Calculated properties

| Compound | Symmetry | Case | measured | Functional | Result |
|---|---|---|---|---|---|
| Cs2GeF2Cl4 | I4/mmm | pressure: 1 GPa | - | DFT-PBEsol | calculated smallest direct gap 2.816 eV |
| InGaTe2 | P3m1 | biaxial ε∥ = -1.2%, (0001) plane | - | DFT (LDA) | calculated smallest direct gap 0.311 eV |
| Sn2CN4 | Aea2 | +2.4% uniaxial strain along [001] | - | DD-RSH-CAM | calculated smallest direct gap 3.806 eV |
| SeTe2 | P1 | +1% (001) biaxial strain, out-of-plane dimension fixed | - | HSE06+D3 | calculated smallest direct gap 1.226 eV; energy relative to the unstrained cell 1.051 meV/atom; mean in-plane stress, positive in tension 0.562 GPa |
| Ga5PAs3Sb | R3m | - | - | HISS+SOC | calculated smallest direct gap 0.565 eV |
| Tl2HgSiSe4 | I-42m | - | - | hybrid DFT (HSE06) | calculated smallest direct gap 1.469 eV |
| ScAlN2 | P3m1 | -2.25% uniaxial strain along [11-20], other dimensions held | - | OFR2 | calculated smallest direct gap 3.302 eV |
| BeZnSTe | R3m | uniaxially strained by +1.6% along [0001], zero transverse strain | - | hybrid DFT (HSE06) | calculated smallest direct gap 1.674 eV |
| NaAg4Cl5 | I4/mmm | -0.75% uniaxial strain parallel to [001] | - | hybrid DFT (HSE06) | calculated smallest direct gap 3.922 eV; energy relative to the unstrained cell 0.129 meV/atom; uniaxial stress, positive in tension -0.250 GPa |
| YIn2AlN4 | Pm | - | - | MGGAC | calculated smallest direct gap 1.607 eV |
| MgZnO2 | P4/nmm | - | MgZnO2 (alloy, P63mc): band gap 4.5 eV (film) | revM11 | calculated smallest direct gap 10.82 eV |
| AlB2N3 | I-4m2 | - | - | hybrid DFT (HSE06) | calculated smallest direct gap 5.008 eV |
| NaAgS | P4/nmm | - | - | B3PW91 | calculated smallest direct gap 1.694 eV |
| CsLuO2 | P63/mmc | - | - | B3PW91 | calculated smallest direct gap 4.732 eV |
| Li2MgCdBiSb | Pmm2 | shear strain of +1.8% between the [001] and [100] directions | - | DFT (r2SCAN) | calculated smallest direct gap 0.767 eV |
| scandium oxysulphide (Sc2O2S) | P-3m1 | uniaxially strained by -4.5% along [0001], zero transverse strain | - | DSH | calculated smallest direct gap 4.530 eV |
| CuGePS | R3m | - | - | MGGAC | calculated smallest direct gap 0.621 eV |
| Mg3Zn3GeO8 | C2/m | - | - | hybrid DFT (HSE06) | calculated smallest direct gap 3.999 eV |
| InAl2GaAsSb3 | Pm | - | - | hybrid DFT (HSE06) | calculated smallest direct gap 0.770 eV |
| RbMgAuSe2 | Cmme | - | - | HISS+SOC | calculated smallest direct gap 3.196 eV |
| RbK2InCl4 | P2/m | biaxial ε∥ = +0.75%, (001) plane | - | HISS | calculated smallest direct gap 4.703 eV |
| Al2TeSSe | Cc | - | - | TASK | calculated smallest direct gap 3.814 eV |
| SnCdSeTe | P63mc | - | - | LDA+SOC | calculated smallest direct gap 0.289 eV |
| Sr2AsI | R-3m | +3% uniaxial strain along [1-100], other dimensions held | - | GW (G0W0@r²SCAN) | calculated smallest direct gap 2.836 eV |